DFT results

HSE06 run on RuGa₂ (space group Fddd), +1% biaxial strain in the (001) plane finished: maximum distance from Ga to its first-shell neighbors = 2.820 angstrom, out-of-plane strain normal to (001) = -0.611 %
r2SCAN+D4 run on CO₂ (space group Pbcn), at 8 GPa finished: average volume per atom = 10.4 Å³/atom; vs experiment: CO2 (Pa-3) at ambient pressure: volume 14.82 Å³/atom (150 K, diffraction)
LDA run on Sr₂HfFeO₆ (space group Fm-3m) finished: average DOS within approximately ±0.2 eV of the Fermi level = 0.353 states/eV per atom, spin polarization around the Fermi energy = -100 %, max. atomic spin moment m_s = 1.629 μ_B
r²SCAN run on Zr₂Ti₅C₃N₄ (space group R3m), +1.2% biaxial strain in the (0001) plane finished: length of lattice vector a = 3.148 angstrom, lattice parameter c = 52.73 angstrom, density ρ = 5.655 g/cm^3, average nearest-neighbor distance = 2.184 angstrom, shortest Zr–X distance (X in the first shell) = 2.251 angstrom, maximum distance from Zr to its first-shell neighbors = 2.326 angstrom
HSE06 run on CdMg3Se2Te2 (space group R3m) finished: density ρ = 4.073 g/cm^3, average nearest-neighbor distance = 2.655 angstrom, length of lattice vector a = 4.419 angstrom, lattice parameter c = 43.28 angstrom, mean bond length between the Mg site and its 4 nearest neighbours = 2.702 angstrom
HSE06 run on Hf₃Ge₂SiN₈ (space group R3m) finished: theoretical smallest valence-to-conduction band gap at the same k-point = 0.892 eV
HLE16 run on LaY₅Sc₂O₁₂ (space group P1), at 3 GPa (remark: doubtful) finished: theoretical smallest valence-to-conduction band gap at the same k-point = 2.880 eV
r²SCAN run on Be₂SnSiP₄ (space group I-4) finished: average volume per atom = 18.2 Å³/atom
r²SCAN run on Ba₂YBiO₂Te₃ (space group Cm) (remark: doubtful) finished: electron band mass = 1.15 m_0
HSE06 run on SrCaS2O8 (space group R-3), +1.6% uniaxial strain along [0001], other dimensions held finished: theoretical band gap E_g = 7.96 eV
HSEsol run on RbIF₆ (space group R-3m) finished: theoretical band gap E_g = 5.07 eV
PBEsol run on TiIrCuIn (space group F-43m), +0.8% biaxial strain in the (111) plane finished: average volume per atom = 15.4 Å³/atom
r²SCAN run on Gd4SnPTe2 (space group Imma), C2/m order with 62% unlike pairs finished: spin polarization around the Fermi energy = -8.36 %, max. atomic spin moment m_s = 7.083 μ_B, total energy with respect to the P2/m configuration with 46% unlike-atom pairs = 72.91 meV/atom
r2SCAN+D4 run on C₄H₄GaI₃N₂ (space group P-1), -3.6% biaxial strain in the (010) plane finished: average volume per atom = 18.5 Å³/atom; vs experiment: unstrained C4H4GaI3N2 (P-1): volume 19.56 Å³/atom (123 K, diffraction)
HSE06 run on Ag₄In₃Sn₃ (space group P2/c), on the lattice of Ni4In3Sn3 finished: theoretical band gap E_g = 0.00 eV
HLE17 run on Ca₂CdO₂I₂ (space group C2/m) finished: theoretical smallest valence-to-conduction band gap at the same k-point = 3.818 eV